{"compound": "hexagonal YGa₂", "space_group": "#191", "method": "PET-OMAD-S (machine-learned potential)", "average volume per atom [Å^3/atom]": 20.2, "experiment": "volume = 21.05 Å³/atom (diffraction)"}
{"compound": "wurtzite MgS", "method": "PBEsol", "average volume per atom [Å^3/atom]": 22.5, "experiment": "MgS (Fm-3m): volume = 17.61 Å³/atom (diffraction)"}
{"compound": "monoclinic BeCd₄Se₂Te₃", "space_group": "#8", "method": "MACE-MPA-0 (machine-learned potential)", "average volume per atom [Å^3/atom]": 30.8}
{"compound": "CsCl-type RbBr", "space_group": "#221", "method": "PET-OMat-S+D3(BJ) (machine-learned potential)", "average volume per atom [Å^3/atom]": 34.7, "experiment": "RbBr (Fm-3m): volume = 40.65 Å³/atom (diffraction)"}
{"compound": "trigonal Ta₂WMo₃C₃N₃", "space_group": "#157", "method": "PET-OMat-S (machine-learned potential)", "average volume per atom [Å^3/atom]": 10.4}
{"compound": "ScInAlN3", "space_group": "P21/m", "method": "MACE-MPA-0+D3(BJ) (machine-learned potential)", "average volume per atom [Å^3/atom]": 10.7}
{"compound": "tetragonal In₂SbAs", "space_group": "#115", "method": "r2SCAN+rVV10", "average volume per atom [Å^3/atom]": 31.4}
{"compound": "orthorhombic Co₄Cu", "space_group": "#71", "method": "LDA", "average volume per atom [Å^3/atom]": 10.2}
{"compound": "monoclinic Cd₂BiSbGa₂S₈", "space_group": "#5", "method": "PBE", "average volume per atom [Å^3/atom]": 26.8}
{"compound": "monoclinic OsCoSb₄", "space_group": "#10", "method": "PET-OMat-S (machine-learned potential)", "average volume per atom [Å^3/atom]": 21.3}
{"compound": "monoclinic Na₄PdPtAs₄", "space_group": "#12", "method": "MACE-MPA-0 (machine-learned potential)", "average volume per atom [Å^3/atom]": 22.8}
{"compound": "monoclinic ZrInC₂", "space_group": "#10", "method": "PBEsol", "average volume per atom [Å^3/atom]": 13.1}
{"compound": "cubic Mg₂CuAuF₆", "space_group": "#225", "method": "r2SCAN", "average volume per atom [Å^3/atom]": 11.7}
{"compound": "monoclinic InGaAlAsSb₂", "space_group": "#8", "method": "MACE-MPA-0 (machine-learned potential)", "average volume per atom [Å^3/atom]": 29.7}
{"compound": "body-centered cubic Mo", "method": "PBEsol", "average volume per atom [Å^3/atom]": 15.3, "experiment": "volume = 15.58 Å³/atom (diffraction)"}
{"compound": "In3GaPAs2Sb", "space_group": "Pm", "method": "PBEsol", "average volume per atom [Å^3/atom]": 27.5}